Computed values

Calculations on TlInBr2 (thallium indium bromide) (R-3m) with r2SCAN yield a net magnetic moment of 0.00 μB/atom.
With PBE, we obtain for La2WO6 (I-42m) a formation energy of -2.96 eV/atom. Measurements on La2WO6 (phase not stated) find a formation enthalpy of -2807 kJ/mol, or -3.233 eV/atom.
Calculations on BiCuCr2O6 (bismuth copper chromium oxide) (Imm2) (transition: Curie) with r2SCAN linear response, mean field yield a mean-field Curie temperature by linear response of 491 K.
Calculations on MnFeF6 (manganese iron fluoride) (C2/c) (transition: Néel) with r2SCAN+U fit to orders yield a mean-field Néel temperature by the fit to orders of 246 K and a Curie-Weiss temperature by the fit to orders of -182 K.
With PBE, we obtain for full-Heusler Ni2HfSn a volume of 15.5 Å³/atom. In experiments on it, the volume is 15.19 Å³/atom (diffraction).
With r2SCAN, we obtain for Ba2Ca(BO3)2 (C2/m) a formation energy of -3.10 eV/atom.
With PBE force theorem, Monte Carlo, we obtain for intermetallic MnAu2 (I4/mmm) (transition: Curie) a Curie temperature by the force theorem of 724 K.
Calculations on Mo3PoTe5 (P3) (nonmagnetic calculation) with r2SCAN+D4 yield a formation energy of -0.17 eV/atom.
With r2SCAN+rVV10, we obtain for FeCr(BO3)2 (R-3) a net magnetic moment of 0.20 μB/atom.
Calculations on MnO (P42/mnm) with r2SCAN yield a volume of 13.6 Å³/atom. Measurements on MnO (Fm-3m) find a volume of 10.99 Å³/atom (diffraction).
Calculations on intermetallic ReMn3 (Pm-3n) (nonmagnetic calculation) with PBE yield a calculated band gap of 0.00 eV.
With r2SCAN, we obtain for MgZn2-type GdOs2 a volume of 18.1 Å³/atom. In the lab, GdOs2 (P63/mmc) shows a volume of 18.05 Å³/atom (diffraction).
With r2SCANh, we obtain for YbHf3O7 (Cmcm) a calculated least direct gap of 0.67 eV, a density of 10.02 g/cm³ and an energy above competing phases of 54 meV/atom.
Calculations on Tl(PF6)Ar2 (Fm-3m) with r2SCAN yield a volume of 18.6 Å³/atom.
Calculations on K2Hf2O5 (potassium hafnium oxide) (Fddd) with PBE yield a density of 4.74 g/cm³ and a cohesive energy of 6.07 eV/atom.
With HSE06, we obtain for NiCrO3 (R3c) a calculated band gap of 0.00 eV.
With r2SCAN, we obtain for Th3P4-type Pa3As4 a net magnetic moment of 0.41 μB/atom.
With HSE06 with spin-orbit coupling, we obtain for LiSrN (lithium strontium nitride) (P42/mmc) a band gap with spin-orbit coupling in HSE06 of 1.14 eV, a spin splitting at the valence edge in HSE06 of 0.000 meV, a Rashba coefficient of the valence edge in HSE06 of 0.00 eV Å, a spin splitting at the conduction edge in HSE06 of 0.000 meV, a Rashba coefficient of the conduction edge in HSE06 of 0.00 eV Å and a valley splitting of the valence edge in HSE06 of 0.000 meV.
Calculations on SrPtP (strontium platinum phosphide) (P63/mmc) with r2SCAN yield a calculated band gap of 0.00 eV.
Calculations on Cs2CaTa2O7 (cesium calcium tantalum oxide) (I4/mmm) with HSE06 yield a calculated band gap of 3.56 eV.
Calculations on intermetallic Pd6HgZn (P4/mmm) with r2SCAN yield a formation energy of -0.25 eV/atom.
With r2SCAN, we obtain for La3CrAs5 (lanthanum chromium arsenide) (P63/mcm) a largest atomic moment of 2.75 μB, a magnetisation of 0.00 T and a size of the spin polarisation at Fermi level of 0.0 %.
With HSE06, we obtain for Cs2KAsF6 (Fm-3m) a formation energy of -2.57 eV/atom.
Calculations on Li5Ge (lithium germanide) (P-3m1) with r2SCAN yield a calculated band gap of 0.00 eV.
With r2SCAN, we obtain for Ca2BiO2(AsO4) (Cmc21) a formation energy of -2.31 eV/atom.
With r2SCAN+U, we obtain for MgFeMo2O8 (magnesium iron molybdenum oxide) (P1) a volume of 12.6 Å³/atom.
Calculations on CaLaH5 (P4/mmm) with r2SCANh yield a volume of 11.7 Å³/atom.
Calculations on Cs2ZrCl6 (cesium zirconium chloride) (Fm-3m) with PBE yield a density of 3.03 g/cm³, an energy above competing phases of -132 meV/atom and a cohesive energy of 3.86 eV/atom. Measurements on it find a density of 3.33 g/cm³ (cubic).
Calculations on intermetallic SrNi2Ga2 (I4/mmm) with r2SCAN yield a volume of 18.2 Å³/atom.
With r2SCAN+rVV10, we obtain for Bi2UO6 (bismuth uranium oxide) (P-3m1) a density of 10.09 g/cm³, an energy above competing phases of 7 meV/atom and a cohesive energy of 5.40 eV/atom.
With r2SCAN, we obtain for CsLiGe2 (cesium lithium germanide) (Fd-3m) a formation energy of -0.32 eV/atom.
With r2SCANh, we obtain for Sr3SnH2 (strontium tin hydride) (Cmcm) a calculated least direct gap of 0.80 eV, a density of 3.92 g/cm³ and an energy above competing phases of 1 meV/atom.